Calculated properties

r2SCAN-L predicts that WV2MoSe8 (space group Cm) (-2.4% biaxial strain in the (100) plane, other dimensions held) has a density of states within about 0.4 eV of the Fermi energy of 0.413 states/eV per atom.

GGA-PBEsol gives A15 Nb3Si (space group Pm-3n) (-0.75% biaxial strain in the (001) plane) a density of states within about 0.2 eV of the Fermi energy of 1.279 states/eV per atom, a strain energy E_s of 2.383 meV atom⁻¹ and an average in-plane stress (σ_xx + σ_yy)/2 (tensile > 0) of -2.851 GPa.

GGA-PBEsol gives As2Te3 (space group R-3c) a density of states within about 0.2 eV of the Fermi energy of 0.173 states/eV per atom.

HSE predicts that MgCdRh8Zn4Si2 (space group I4/mmm) (+3% shear strain between [001] and [100]) has a calculated band gap of 0.00 eV.

HSE predicts that BaAg2 (space group Cmmm) has a bulk modulus B_0 of 31 GPa.

In the lab, unstrained Mo (Im-3m) shows a band gap of 0 eV (a metal, no gap). WC predicts that Mo (space group Im-3m) (+1.2% uniaxial strain along [001]) has a calculated band gap of 0.00 eV.

In the lab, Ta2PdS6 (C2/m) shows a band gap of 0.82 eV (nanostructure, 3 layers). HISS gives Ta2PdS6 (space group C2/m) (+1.5% biaxial strain in the (001) plane) a calculated band gap of 0.76 eV.

In experiments on Pb3O4 (P42/mbc), the band gap is 2.1 eV (diffuse reflectance spectroscopy). TASK gives red lead (Pb3O4) (space group P4_2/mbc) a calculated band gap of 2.02 eV.

r²SCAN predicts that CrCo2Ge (space group P4/mmm) (at 4 GPa) has a net spin moment of 1.00 μB/atom.

HSE predicts that Ti4MnSe8 (space group R-3m) has a maximum atom-resolved spin moment of 4.387 Bohr magnetons.

r2SCANh gives Sc4AlSiNO8 (space group P21/c) a calculated band gap of 5.07 eV.

HSE predicts that Na5HF4 (space group C2/m) (+0.5% biaxial strain in the (010) plane) has a calculated band gap of 5.57 eV.